Relaxed structures from a DFT study of ZnTe (F-43m) with Br on 1.56% of the Te sites (2.8×10²⁰ cm⁻³); periodic array of neutral dopants, at the undoped r2SCAN+rVV10 lattice

They can include metastable forms, forms that only their symmetry keeps from distorting, and reference structures, such as a clean host or a free molecule. Many lattices were held, and may come from another functional.

A doped cell (1 Br, 63 Te and 64 Zn atoms), relaxed in r2SCAN on the undoped crystal's lattice:
128
Lattice="0 12.1628 12.1628 12.1628 0 12.1628 12.1628 12.1628 0" pbc="T T T"
Zn 3.039 3.039 0.016
Zn 6.081 6.081 0
Zn 9.122 9.122 0
Zn 12.165 12.165 0.016
Te 1.52 1.52 1.528
Te 4.562 4.562 1.522
Te 7.602 7.602 1.52
Te 10.641 10.641 1.522
Zn 9.122 6.081 3.041
Zn 6.081 9.122 3.041
Te 4.561 1.521 4.561
Te 1.521 4.561 4.561
Te 7.6 4.562 4.56
Te 4.562 7.6 4.56
Te 10.641 7.603 4.56
Te 7.603 10.641 4.56
Te 13.683 10.642 4.561
Te 10.642 13.683 4.561
Zn 3.04 3.04 6.082
Zn 9.106 3.039 6.083
Zn 6.082 6.082 6.084
Zn 12.165 6.097 6.083
Zn 3.039 9.106 6.083
Zn 9.122 9.122 6.084
Zn 6.097 12.165 6.083
Zn 12.163 12.163 6.082
Te 7.594 1.52 7.602
Te 4.561 4.561 7.601
Te 10.648 4.555 7.587
Te 1.52 7.594 7.602
Te 7.602 7.602 7.6
Te 13.683 7.609 7.602
Te 4.555 10.648 7.587
Te 10.642 10.642 7.601
Te 16.724 10.642 7.602
Te 7.609 13.683 7.602
Te 13.683 13.683 7.602
Te 10.642 16.724 7.602
Zn 9.123 6.081 9.121
Zn 15.202 6.097 9.12
Zn 6.081 9.123 9.121
Zn 12.159 9.125 9.126
Zn 9.125 12.159 9.126
Zn 15.203 12.163 9.122
Zn 21.269 12.165 9.12
Zn 6.097 15.202 9.12
Zn 12.163 15.203 9.122
Zn 18.241 15.207 9.126
Zn 15.207 18.241 9.126
Zn 12.165 21.269 9.12
Zn 12.114 3.089 9.17
Zn 3.089 12.114 9.17
Te 10.648 1.506 10.637
Te 7.605 4.56 10.642
Te 13.698 4.555 10.637
Te 4.56 7.605 10.642
Te 10.643 7.598 10.642
Te 16.725 7.603 10.643
Te 1.506 10.648 10.637
Te 7.598 10.643 10.642
Te 13.684 10.642 10.643
Te 19.763 10.641 10.643
Te 4.555 13.698 10.637
Te 10.642 13.684 10.643
Te 16.724 13.683 10.643
Te 7.603 16.725 10.643
Te 13.683 16.724 10.643
Te 10.641 19.763 10.643
Zn 9.123 3.039 12.162
Zn 6.082 6.082 12.163
Zn 12.164 6.081 12.162
Zn 3.039 9.123 12.162
Zn 9.122 9.122 12.163
Zn 15.201 9.122 12.163
Zn 6.081 12.164 12.162
Zn 12.159 12.159 12.16
Zn 18.245 12.165 12.163
Zn 9.122 15.201 12.163
Zn 15.207 15.207 12.16
Zn 12.165 18.245 12.163
Te 10.643 4.56 13.68
Te 7.602 7.602 13.683
Te 13.685 7.602 13.683
Te 4.56 10.643 13.68
Te 10.643 10.643 13.687
Te 16.725 10.641 13.682
Te 7.602 13.685 13.683
Te 13.683 13.683 13.676
Te 19.765 13.682 13.683
Te 10.641 16.725 13.682
Te 16.723 16.723 13.687
Te 13.682 19.765 13.683
Zn 9.122 6.082 15.203
Zn 15.201 6.082 15.203
Zn 6.082 9.122 15.203
Zn 12.164 9.123 15.204
Zn 9.123 12.164 15.204
Zn 15.202 12.165 15.188
Zn 21.285 12.165 15.203
Zn 6.082 15.201 15.203
Zn 12.165 15.202 15.188
Zn 18.244 15.202 15.204
Zn 24.322 15.207 15.206
Zn 15.202 18.244 15.204
Zn 12.165 21.285 15.203
Zn 15.207 24.322 15.206
Te 10.643 7.605 16.724
Te 7.605 10.643 16.724
Te 13.698 10.648 16.729
Te 10.648 13.698 16.729
Te 16.718 13.668 16.729
Te 13.668 16.718 16.729
Te 19.761 16.723 16.724
Te 16.723 19.761 16.724
Zn 9.123 9.123 18.246
Zn 12.114 12.114 18.196
Zn 21.288 15.207 18.241
Zn 15.252 15.252 18.196
Zn 18.244 18.244 18.246
Zn 24.322 18.241 18.241
Zn 15.207 21.288 18.241
Zn 18.241 24.322 18.241
Te 10.648 10.648 19.779
Br 13.683 13.683 19.765
Te 16.718 16.718 19.779
Te 19.765 19.765 19.766
Zn 21.285 18.245 21.283
Zn 18.245 21.285 21.283
